Formula & Symmetry & Case & Method & Remark & Result & experimental value \\
\hline
rhombohedral GeSb$_{2}$S$_{2}$Te$_{2}$ & R3m & sheet, 1 monolayer & rev-vdW-DF2 & - & cleavage energy 0.37 J/m2 & - \\
orthorhombic TaVC$_{2}$ & Pmm2 & - & r2SCAN & doubtful & volume 10.5 Å³/atom & - \\
orthorhombic Fe$_{2}$PtPd & Pmmm & (110) slab, t$_{film}$ = 4.3 Å & PBEsol & - & surface energy 1.99 J/m2 & - \\
MnFe2Ni3 & P2/m & (001) surface, 18.2 Å film & PBEsol & - & work function 5.02 eV & - \\
tetragonal Ba$_{3}$Si$_{4}$ & P4$_{2}$/mnm & - & r2SCAN & - & energy of formation -0.51 eV/atom & formation enthalpy -354.9 kJ/mol (powder, Knudsen effusion vapour pressures) \\
FeB-type titanium monosilicide & Pnma & Ge substitutional on Si, 6.25% Ge-doped & PBEsol & - & density of states within about 0.4 eV of the Fermi level 0.401 states/eV per atom & - \\
trigonal Ga$_{2}$AlAs$_{2}$Sb & P3m1 & - & r2SCAN & - & calculated widest gap near the Fermi level 0.269 eV; calculated gap between filled and empty levels 0.269 eV & - \\
rock-salt CdTe & Fm-3m & (110) surface, 6.4 Å film & LDA & doubtful: it includes the strain energy of another functional's geometry & surface energy 0.60 J/m2 & - \\
monoclinic Zr$_{2}$TiPdSi$_{4}$ & Pm & - & PET-OMAD-S (machine-learned potential) & - & bulk modulus 136 GPa & - \\
InSbTe3 & P-1 & neutral Sb-on-Te antisite (next to 3 In, 2 Sb and 1 Te), 30-atom cell & PBE & - & density of states within about 0.4 eV of the Fermi level 0.356 states/eV per atom & - \\
orthorhombic Ba$_{2}$PtH$_{6}$ & Cmce & - & PBEsol & - & volume 13.8 Å³/atom & - \\
tetragonal NiAgIn$_{4}$ & I422 & (100) slab, t$_{film}$ = 10.0 Å & PBEsol & - & density of states within about 0.2 eV of the Fermi level 0.485 states/eV per atom & - \\